Calculated properties

Q: What does MACE-MPA-0 (machine-learned potential) give for CuAu-ordered GaAs₀.₅Sb₀.₅ (-2.4% biaxial strain in the (001) plane)?
A: The lowest optical phonon at the zone centre (negative if imaginary) is 61.92 cm⁻¹.

Task: estimate the DFT-PBEsol result for monoclinic IrCoNi₂Si₄ in Pm.
Answer: formation energy -0.64 eV per atom

Task: estimate the MACE-MPA-0 (machine-learned potential) result for Pb2SnNbO6 in P4/mmm (at 9 GPa).
Answer: volume 13.3 Å³ per atom

Q: What does DFT-PBEsol give for rhombohedral TiBiRu₂O₆ in R3 (+1% biaxial strain in the (11-20) plane)?
A: The lattice constant c is 15.29 Å, the density is 7.965 g/cm³, the mean distance to the nearest neighbour is 2.004 Å, the shortest distance from Bi to its first shell of neighbours is 2.198 Å, the longest distance from Bi to its first shell of neighbours is 2.248 Å and the strain normal to the (11-20) plane is -1.659 %.

Task: estimate the DFT-PBE result for hexagonal WVS₂Se₂ in P6̄m2 (remark: doubtful: it includes the strain energy of another functional's geometry).
Answer: formation energy -0.73 eV per atom

Task: estimate the PET-MAD-S 1.6 (machine-learned potential) result for antiperovskite Sc₃InN in Pm3̄m (-3% biaxial strain in the (001) plane).
Answer: volume 17.0 Å³ per atom
In experiments on unstrained Sc3InN (Pm-3m), the volume is 17.60 Å³/atom (diffraction).

Q: What does DFT-PBEsol give for hexagonal Ge₃Hf₃N₈ in P6̄?
A: The calculated smallest direct gap is 1.582 eV.

Task: estimate the MACE-MPA-0 (machine-learned potential) result for fluorite CdF₂.
Answer: volume 13.8 Å³ per atom
When CdF2 (Fm-3m) is measured, the volume is 13.03 Å³/atom (diffraction).